Calculated properties

Q: What does DFT-PBEsol give for BiNiO3 [R3c] (uniaxially strained by -1% along [0001])?
A: The mean atomic volume is 11.0 A^3/atom.

Task: estimate the DFT-PBEsol result for CaZn2O3 [P3m1] (at 6 GPa).
Answer: unit-cell parameter a 3.305 angstrom, unit cell dimension c 8.163 angstrom, mass per unit volume 4.706 g cm⁻³, average nearest-neighbor distance 1.973 angstrom, distance from zinc to the closest atom in its first coordination shell 1.925 angstrom and longest Zn–X distance (X = first-shell neighbor) 2.000 angstrom

Q: What does WC give for Sr4GaSi3 [Pmm2] (-1% uniaxial strain along [001])?
A: The DOS near EF (about ±0.2 eV) is 0.346 states/eV per atom.

Task: estimate the DFT (LDA) result for YTi2Ge4 [Immm] (on the lattice of YSc2Ge4).
Answer: DOS near EF (about ±0.2 eV) 0.657 states/eV per atom

Q: What does DFT-PBEsol give for Sr2HgGe [P4/mmm] (P4/mmm configuration, 67% heteroatomic pairs) (remark: doubtful)?
A: The R at 589 nm is 54.04 %, the refractive index n (λ = 589 nm) is 1.980, the 589 nm extinction coefficient is 2.890 and the 193 nm extinction coefficient is 1.455.

Q: What does vdW-DF-C09 give for C4H12Cl2PtS2 [P21/c]?
A: The calculated band gap is 2.43 eV.

Q: What does DFT-r2SCAN give for antiperovskite Ca3SnO [Pm-3m] (+0.75% uniaxial strain along [111])?
A: The ΔE vs. the undeformed cell is 0.428 meV per atom and the uniaxial tensile stress (negative in compression) is 0.942 GPa.

Q: What does DFT-r2SCAN give for LaRuFeSi2 [I-4m2]?
A: The unit-cell parameter a is 4.138 angstrom, the unit cell dimension c is 9.994 angstrom, the mass per unit volume is 6.830 g cm⁻³ and the average nearest-neighbor distance is 2.509 angstrom.

Task: estimate the DFT-r2SCAN result for PbHg3S2Se2 [Pmm2] (Aem2-type ordering).
Answer: calculated band gap 0.84 eV

Q: What does GW (G0W0 from PBEsol) give for PdS2O5 [C2/c] (-1.2% biaxial strain parallel to (010))?
A: The calculated band gap is 2.34 eV.

Q: What does DFT-PBEsol give for MgBe2S3 [Cc]?
A: The me* is 0.40 mₑ.

Task: estimate the DFT-PBEsol result for CuCdGaS3 [Cc] (P1 configuration, 71% heteroatomic pairs).
Answer: formation enthalpy -0.60 eV per atom

Task: estimate the DFT-PBEsol result for WC-type RuB.
Answer: mean atomic volume 9.9 A^3/atom

Task: estimate the DFT-HSE06 result for Cu4P3S4 [P-1] (on the lattice of Cu4P3Se4).
Answer: calculated band gap 2.00 eV

Task: estimate the TASK result for Xe [R-3m] (at 4 GPa).
Answer: calculated minimum direct energy gap 9.597 eV
Experiment gives Xe (Fm-3m) at ambient pressure an optical gap of 8.37 eV (n=1 exciton in vacuum-ultraviolet absorption).

Task: estimate the DFT-HSE06 result for Sr2IrNi [R3m].
Answer: calculated band gap 0.00 eV

Q: What does MS1 give for Ag3CuAl4 [Pmmm]?
A: The DOS near EF (about ±0.2 eV) is 0.347 states/eV per atom.

Task: estimate the DFT-r2SCAN result for BeMnO2 [I-42d] (remark: not the ground state).
Answer: me* 0.38 mₑ

Q: What does DFT-PBEsol give for NaAgI6 [P-1]?
A: The me* is 0.79 mₑ.

Q: What does DFT-HSE06 give for Cr6SnSi [P3] (remark: doubtful: it includes the strain energy of another functional's geometry)?
A: The formation enthalpy is 0.81 eV per atom.

Task: estimate the DFT (LDA) result for AgCo4 [I4/m] (in the unit cell of IrCo4).
Answer: net magnetic moment μ 1.28 μB/atom

Q: What does DFT-PBEsol give for Ag2HgSiSe2Te2 [Pm] (-1.2% uniaxial strain along [001]) (remark: doubtful: the gap is so narrow that the bands may be crossed or inverted)?
A: The calculated band gap is 0.06 eV.

Task: estimate the DFT-r2SCAN result for ordered Sc0.5In0.5N [R-3m] (in the unit cell of YScN2) (remark: without LO-TO splitting).
Answer: top zone-centre optical mode 540 cm⁻¹

Task: estimate the DFT-PBEsol result for Co2PtPd [P4/mmm].
Answer: DOS near EF (about ±0.2 eV) 1.167 states/eV per atom, spin polarization ratio near the Fermi energy -70.32 %, maximum atom-resolved spin moment 1.883 μB, orbital part of the moment on the most strongly magnetic element 0.100 μB, polycrystalline shear modulus in the Voigt-Reuss-Hill approximation 115.0 GPa and VRH-averaged elastic modulus E 295.9 GPa

Q: What does r2SCAN+SOC give for Na3VTe4 [P-43m] (on the lattice of Ag3VTe4) (remark: doubtful)?
A: The reciprocal of the direction-averaged inverse hole effective mass is 1.284 mₑ.

Task: estimate the DFT-PBEsol result for CaEuFe4Si4 [Cmmm] (-3% biaxial strain parallel to (010)).
Answer: net magnetic moment μ 1.02 μB/atom

Q: What does SevenNet-l3i5 (machine-learned potential) give for SrGa2As2 [R-3m]?
A: The mean atomic volume is 25.3 A^3/atom.

Q: What does DFT-r2SCAN give for SrCu2SiS4 [P-421m]?
A: The DOS near EF (about ±0.4 eV) is 0.517 states/eV per atom and the energy per atom referenced to the I-42m atomic arrangement is 354.0 meV per atom.

Q: What does mBEEF give for dimorphite (As4S3) [Pnma] (+1% biaxial strain parallel to (001))?
A: The me* is 1.28 mₑ.

Q: What does DFT-PBEsol give for Y4SnGeSe2 [P2/m]?
A: The formation enthalpy is -1.37 eV per atom.

Q: What does DFT-HSE06 give for Ga2Al2B3As7 [R3m] (at 15 GPa)?
A: The calculated minimum direct energy gap is 1.140 eV.

Task: estimate the DFT-PBEsol result for CrTe2 [Pnnm] (-0.5% biaxial strain parallel to (001)) (remark: not the ground state).
Answer: longest Cr–X distance (X = first-shell neighbor) 2.636 angstrom and lattice strain perpendicular to the (001) planes 0.439 %